Computed values

Task: estimate the the study of a defect (r²SCAN, against HSE06's band edges, with one trapped carrier's self-interaction removed) result for sodium in an interstitial position in Ga4 O8 Ti1 (space group C2/m).
Answer: defect formation enthalpy at mid-gap EF under the growth conditions most favourable to the defect -1.40 eV and interstitial E_f at EF = Eg/2 (elemental chemical potential) -2.99 eV

Task: estimate the HSE06 result for CdSb2O6 (space group P-31m).
Answer: calculated smallest direct gap 3.85 eV and calculated Eg (with SOC) 3.53 eV
Measurements on it find an optical gap of 3.48 eV (at an unstated temperature, from a diffuse-reflectance Tauc plot, on a powder).

Q: What does HSE06 give for Sc2SiSe4 (space group Fd-3m)?
A: The calculated smallest direct gap is 0.54 eV and the calculated Eg (with SOC) is 0.48 eV.

Q: What does G0W0 with the Wannier-Mott model (from r²SCAN) give for Au1 La1 S2 (space group Pbcm) (remark: with the binding by the Wannier-Mott model)?
A: The lowest direct exciton energy (G0W0+BSE) is 2.19 eV.